compound & symmetry & system & functional & result & measured \\
\hline
Ca$_{15}$ZnAl$_{24}$O$_{52}$ & R3m & - & HSE & calculated band gap E$_g$ 5.50 eV & - \\
LuInO$_3$ & P6$_3$cm & - & r2SCAN+rVV10 & magnetic moment per atom 0.00 μB/atom & - \\
LiAu$_2$Si & Pnma & - & r²SCAN & magnetic moment per atom 0.00 μB/atom & - \\
SrN2 & I4/mmm & - & r2SCAN+rVV10 & max. atomic moment 0.26 μB; saturation magnetisation μ_0M_s 0.00 T; magnitude of the spin polarization at the Fermi level 0.00 %; lowest energy among non-FM spin configurations, referenced to FM -60 meV per magnetic atom & - \\
MgCdSi2As4 & I-4 & (110) surface & r2SCAN+rVV10 & surface formation energy 0.81 J/m2 & - \\
Ca4Cd3Pb & I4/mmm & - & r2SCAN+rVV10 & K$_0$ 38 GPa & - \\
La4N2Se3 & C2/c & - & HSE & calculated band gap E$_g$ 2.38 eV & - \\
Pb$_2$SiO$_6$ & C2/c & - & HSE & calculated E$_g$ (direct) 1.54 eV; calculated energy gap including spin-orbit interaction 1.36 eV & - \\
K$_4$Hf$_5$O$_{12}$ & P-3m1 & start: r²SCAN & GW (G₀W₀@r2SCAN) & calculated band gap E$_g$ 5.39 eV & - \\
Ca$_3$GaN$_3$ & P2$_1$/c & - & r²SCAN & density 3.71 g/cm³; energy relative to competing phases 16 meV per atom; E$_{coh}$ per atom 4.30 eV per atom & - \\
BaGe$_3$O$_4$ & P-62c & - & r²SCAN & calculated E$_g$ (direct) 2.52 eV & - \\
Sc$_3$SbS & C2/c & (101) face & r2SCAN+rVV10 & surface formation energy 0.98 J/m2 & - \\
lanthanum orthoantimonate (LaSbO$_4$) & P2$_1$/c & $\mathrm{Vac_{Sb}}$[0], Sb-rich & r2SCAN+rVV10 & E$_{form}$ 9.91 eV & - \\
V$_3$SiC$_2$ & P6$_3$/mmc & (10-10) face, slab: large & learned potential, on a structure that it relaxed and DFT didn't & ΔE_O* (MLFF energy and relaxation, not DFT-relaxed) -1.176 eV & - \\
Na$_2$Al$_2$O(BO$_3$)$_2$ & P-31c & - & r²SCAN & V/N 11.8 Å³/atom & volume 11.78 Å³/atom (diffraction) \\
La2Cu2In & P4/mbm & - & r2SCAN+rVV10 & modulus of rigidity (G) 22 GPa; Young's modulus E 59 GPa & - \\